luzonite Al₀.₂₅Ga₀.₇₅As [P-43m, cubic]
functional: HSE
calculated Eg^dir: 1.171 eV
observed: Al0.25Ga0.75As (alloy, F-43m): band gap 1.81 eV (film, 300 K, direct, reflectivity)

monoclinic NaOH, ε_biax = +2% in the (001) plane, all other strains zero
functional: HSE
calculated Eg^dir: 4.727 eV

ordered WTe₁.₅S₀.₅, two-dimensional crystal, strained +1.5% along both in-plane axes
functional: GGA-PBEsol
calculated Eg^dir: 1.126 eV

monoclinic ordered Ge₀.₂₅Si₀.₇₅O₂ [C2, monoclinic], +2.4% (001) biaxial strain
functional: GW (G₀W₀@PBE)
calculated Eg^dir: 8.138 eV

orthorhombic SnPbSTe [Pmn2₁, orthorhombic]
functional: GW (G₀W₀@PBE)
calculated Eg^dir: 0.843 eV

trigonal ordered Cd₀.₂₅Hg₀.₇₅S [P3m1, trigonal]
functional: LAK
calculated Eg^dir: 0.438 eV

KF [Fm-3m], at 7.5 GPa
functional: GW (G₀W₀@PBE)
calculated Eg^dir: 10.69 eV
observed: KF (rocksalt, Fm-3m) at ambient pressure: band gap 10.7 eV

monoclinic BiSbSe₃ [Cm, monoclinic]
functional: PBE+D3(BJ)
calculated Eg^dir: 0.174 eV

trigonal PbSb₂O₆ [P-31m, trigonal], at 4.5 GPa
functional: HSE06@PBE
calculated Eg^dir: 3.444 eV

tetragonal ordered Sr₀.₅Ca₀.₅ZrO₃ [P4/mmm, tetragonal], keeping the SrCaTi₂O₆ lattice
functional: GGA-PBEsol
calculated Eg^dir: 3.356 eV

2H-ZnS, shear strain of +3.6% between the [11-20] and [1-100] directions
functional: PBE0@PBE
calculated Eg^dir: 3.870 eV
observed: unstrained ZnS (2H, P63mc): band gap 3.91 eV (2 K, gap at Gamma)

rhombohedral Bi₃AsSe₃ [R3m, rhombohedral], keeping the Tl₃AsSe₃ lattice
functional: PBE0@PBE
calculated Eg^dir: 2.026 eV

tetragonal ordered Ge₀.₅Si₂.₅N₄ [I-4, tetragonal]
functional: TPSS
calculated Eg^dir: 3.952 eV

Li4GeCO6 [C2], at 16 GPa
functional: HSE
calculated Eg^dir: 6.811 eV

PbSnS2 [P4mm]
functional: rev-vdW-DF2
calculated Eg^dir: 0.695 eV

SnTe, two-dimensional crystal
functional: HSE06@PBE
calculated Eg^dir: 0.767 eV

InS [C2/m]
functional: GGA-PBEsol
calculated Eg^dir: 1.396 eV
observed: InS (β, orthorhombic): smallest direct gap 2.58 eV

AlAs
functional: GGA-PBEsol
calculated Eg^dir: 1.896 eV
observed: smallest direct gap 2.95 eV (cubic)

cubic Cs₂SnBr₆ [Fm-3m, cubic]
functional: HSE06@PBE
calculated Eg^dir: 2.478 eV

Hf2TiO6 [P-3m1]
functional: GGA-PBE
calculated Eg^dir: 1.976 eV

rhombohedral ScInBi₂O₆ [R3, rhombohedral], shear strain of +4.5% between the [0001] and [11-20] directions
functional: HSE03
calculated Eg^dir: 4.149 eV

MgCdTe2 [R3m], -2% biaxial strain in the (0001) plane
functional: GLLB-SC
calculated Eg^dir: 2.457 eV

rhombohedral NaBiTi₂O₆ [R3, rhombohedral], [0001] axis strained uniaxially by -0.8%
functional: GLLB-SC
calculated Eg^dir: 4.610 eV
observed: unstrained NaBiTi2O6 (alloy, R3c): band gap 3.26 eV (diffuse reflectance)

tetragonal Ga₃PAs₂ [I-4m2, tetragonal]
functional: revPBE
calculated Eg^dir: 0.665 eV